AlZnZr2 (space group Cmmm) / PBEsol+SOC / near-Fermi-level density of states (DOS, window half-width ≈ 0.2 eV) 0.706 states/eV per atom / Fermi-surface average of v_F 3.496 10⁵ m/s
Ag2GeSeTe2 (space group Cmc2_1) / PBEsol / enthalpy of formation -0.05 eV per atom
CsNdS2 (space group P6_3/mmc) / PBEsol / a-axis length 4.160 Å / cell parameter along the c axis 15.79 Å / mass density 4.788 g cm⁻³ / mean nearest-neighbor separation 2.972 Å / smallest first-neighbour distance of sulfur 2.810 Å / maximum first-shell bond length around sulfur 2.810 Å; vs experiment: a = 4.205 Å
CoCuGa2 (space group I-4m2) / SCAN / near-Fermi-level density of states (DOS, window half-width ≈ 0.2 eV) 0.340 states/eV per atom / Fermi-surface average of v_F 5.159 10⁵ m/s